## ordered Sn0.375Si0.125Ge0.5 (P-43m)
DFT-LDA results
a-axis lattice constant: 5.915 Å

## Al3In3N4P2 (P3m1)
GGA-PBE results
heat of formation: -0.2 eV atom⁻¹

## In2AgSn (P4/mmm)
PET-OMat-S (machine-learned potential) results
V/N: 25 Å³/atom

## VFe2N3 (P3m1)
MACE-MPA-0 (machine-learned potential) results
Hill-averaged shear modulus G_H: 28.96 GPa
VRH Young's modulus: 79.60 GPa
single-crystal elastic constant C11: 171.5 GPa
single-crystal elastic constant C12: 122.5 GPa
single-crystal elastic constant C13: 57.97 GPa
single-crystal elastic constant C33: 149.1 GPa

## V6BiSb3 (R3m)
r2SCAN meta-GGA results
remark: doubtful: the cell and its end members may not have kept one structure
V3Sb2–V3Bi2 mixing energy (R-3m endmembers as reference): 17.49 meV/atom

## AlOCl (Pmmn), two-dimensional structure, 2 layers
PBEsol+D3 results
calculated minimum direct energy gap: 6.134 eV

## half-Heusler NiLuSb
HSE06 hybrid DFT results
calculated maximum bandgap in the neighbourhood of the Fermi energy: 0.380 eV
calculated energy gap between occupied and unoccupied states: 0.380 eV

## 3R-WS2, two-dimensional structure, 2 layers
GGA-PBEsol results
remark: doubtful
ionization potential (IP): 5.4 eV
expt.: WS2 (R3m): ionisation energy 5.74 eV (film, 1 layer)

## ordered Mg0.75Cd0.25O (Pm-3m)
GGA-PBEsol results
MgO–CdO mixing energy (Fm-3m endmembers as reference): 125.9 meV/atom

## K2PtSi2 (P-3m1)
HSE06 hybrid DFT results
remark: doubtful: the step to a band edge, which was taken from another method's bands, may not hold here
calculated minimum direct energy gap: 0.312 eV

## ZrC, (001) film, about 9 Å thick, with Ti for the outermost Zr
GGA-PBE results
work function Φ: 4.6 eV

## Ce3ZrO8 (Pm-3m)
GGA-PBE results
remark: doubtful: the cell and its end members may not have kept one structure
CeO2–ZrO2 mixing energy (Fm-3m endmembers as reference): 31.10 meV/atom